First-principles data

With DFT-PBEsol, we obtain for Cr3Si-type triniobium aluminide a volume of 17.0 Å³/atom.

With DFT-r2SCAN, we obtain for Be3Mg3S8Zn2 in C2/m an electron effective mass of 0.61 m_e.

With GFN1-xTB (tight binding), we obtain for W6Mo in Fmmm (+1% biaxial strain in the (010) plane) a volume of 17.5 Å³/atom.

Calculations on O8Si2SnZr in P3m1 with rigid-ion Morse (force field) (remark: without LO-TO splitting) yield a highest zone-center phonon of 1165 cm-1.

Calculations on CuO in P63mc with DFT-r2SCAN yield a density of states within about 0.2 eV of the Fermi level of 1.083 states/eV per atom and a mean Fermi velocity of 2.457 10⁵ m/s.

Calculations on a free-standing 2D crystal of PbO (plumbous oxide) (biaxially strained in plane by +1.5%) with PW91 yield an ionization potential of 4.89 eV.

Calculations on VSe2 (vanadium(IV) selenide) in R-3m (same cell size and shape as TaSe2) with PBE+D3(BJ) yield a resistivity times mean free path, ρλ (along c) of 328.8 10⁻¹⁶ Ω m².

With PBE+D3(BJ), we obtain for C6GeSi5 in P31m (same cell size and shape as SnSi5C6) a theoretical smallest direct gap of 2.526 eV.

With LDA (VWN), we obtain for MnTe (manganese monotelluride) in P6_3/mmc (+2.25% [0001]/[1-100] shear strain) (remark: doubtful) a density of states within about 0.2 eV of the Fermi level of 0.464 states/eV per atom.

With PBE0@PBE, we obtain for SnO2 (tin(IV) oxide) in C2 a theoretical smallest direct gap of 4.780 eV. Experimentally, SnO2 (P42/mnm) has a band gap of 3.47 eV (298 K).

With BKS (force field), we obtain for high quartz (silicon(IV) oxide) (+3% biaxial strain in (10-10), no Poisson relaxation) an energy relative to the unstrained cell of 29.07 meV/atom and a mean in-plane stress, positive in tension of 10.73 GPa.

With DFT-r2SCAN, we obtain for BaCu2S2 in I4/mmm a lowest optical phonon at the zone centre (negative if imaginary) of 77.60 cm⁻¹.

Calculations on matlockite-type BaClF with GLLB-SC yield a theoretical band gap of 9.51 eV.

Calculations on A15 trichromium silicide with PET-OMat-S (machine-learned potential) yield a volume of 11.5 Å³/atom. Measurements on Cr3Si (Pm-3n) find a volume of 11.81 Å³/atom (diffraction).

With WC, we obtain for ZrSe2 in Fm-3m a mean Fermi velocity of 3.577 10⁵ m/s.

With DFT-PBEsol, we obtain for NbMoO5 in Amm2 a longest distance from O to its first shell of neighbours of 2.070 Å.